crystal, symmetry, case, method, remark, heat of formation [eV per atom], lab value
Zr₂PtPd₃Si₄, "P-4m2, No. 115", -, SCAN, doubtful: it includes the strain energy of another functional's geometry, -0.88, -
VPt2S2Se4, P3m1, spins ferromagnetic, rev-vdW-DF2, -, -0.49, -
PbCrF4, C2/m, -, PBEsol, -, -2.25, -
Pb₂SrCaTe₄, "P2/m, No. 10", -, HSE06, -, -1.15, -
Nb2CrSi6, C222, -, BEEF-vdW, -, -0.42, -
La2Si2O7, Fd-3m, -, optPBE-vdW, doubtful: it includes the strain energy of another functional's geometry, -3.06, -
Lu₆Se₅, "C2/m, No. 12", -, AM05, doubtful: it includes the strain energy of another functional's geometry, -1.41, -
Y₃GaSe₂, "Immm, No. 71", -, vdW-DF-C09, doubtful: it includes the strain energy of another functional's geometry, -1.57, -
TaW₃Se₆Te₂, "P-6m2, No. 187", -, LDA, doubtful: it includes the strain energy of another functional's geometry, -0.49, -
TiZrW₂C₄, "P2/m, No. 10", -, PET-OMAD-S (machine-learned potential), -, -0.48, -
BaTiO3, I4/m, -, PBEsol, -, -3.10, "BaTiO3 (P4mm): formation enthalpy -1660 kJ/mol, or -3.441 eV/atom (298 K, Barin's thermochemical tables)"
C2H8AtN, C2/m, -, rVV10, -, -0.28, -
BaSrHgGe, "F-43m, No. 216", -, r²SCAN, -, -0.64, -
SnC₂N₂O₂, "P-1, No. 2", -, r2SCAN+rVV10, -, -0.55, -
CoNi₃Ag₄, "R3m, No. 160", -, PBEsol, -, 0.29, -
Hf₃Zr₃CoBi₂, "P-62m, No. 189", -, r²SCAN, -, -0.39, -